formula  symmetry  theory  remark  result  experiment
F₄HgMg  C2/c, #15  r2SCAN+rVV10  -  E_form -2.72 eV/atom  -
Gd3BiO3  C2/m  r²SCAN  -  average volume per atom 19.6 A^3/atom  -
CrLi₈Mn₃O₂₄P₆  P1, #1  r2SCAN+U  -  bulk elastic modulus 86 GPa  -
Ir₂O₆Sc  P4₂/mnm, #136  r²SCAN  -  elastic shear modulus 91 GPa; E 243 GPa  -
Ba₃Cl₂In₂O₅  I4/mmm, #139  r²SCAN  -  bulk elastic modulus 73 GPa  -
α-oxovanadium(IV) sulfate  -  r2SCAN+U+rVV10  -  computed electronic band gap 1.77 eV  -
Cd₅SSe₄(112̄0) surface  P3m1, #156  r2SCAN+rVV10  -  γ_surf 0.45 J m⁻²  -
AgTeTl  Pnma, #62  HSE06  -  average volume per atom 28.7 A^3/atom  volume 27.63 Å³/atom (diffraction)
Cu₂MgO₃  Pmmn, #59  r2SCAN+U+rVV10  -  maximum on-site magnetic moment 0.64 Bohr magnetons; saturation magnetisation μ_0M_s 0.00 T; energy of the lowest non-ferromagnetic order relative to the ferromagnetic state -86 meV per magnetic atom  ordered moment 0.32 μB (for Cu)
tetragonal Heusler FeRh₂Sn  -  OFR2  -  ρ 10.73 g/cc; total DOS at the Fermi energy 0.34 per eV per atom  -
Fe2Co3Ge  P-3m1  r²SCAN  -  elastic shear modulus 108 GPa; E 274 GPa  -
Co₇Si  Fm3̄m, #225  r²SCAN  -  net magnetic moment μ 1.44 μB per atom  -
AgF₆Pb  P1̄, #2  r²SCAN  the magnetic order is undecided  net magnetic moment μ 0.12 μB per atom  -
CaO3  Aea2  HSE06  -  computed min. direct gap 4.79 eV; ρ 2.99 g/cc; energy relative to competing phases 107 meV/atom  -
Cs₂Pd₃  R3̄m, #166  r²SCAN  -  bulk elastic modulus 18 GPa  -
Ca₂GaS₅Sb  Pnma, #62  DD-r2SCANH with spin-orbit coupling  -  computed electronic band gap 2.78 eV  -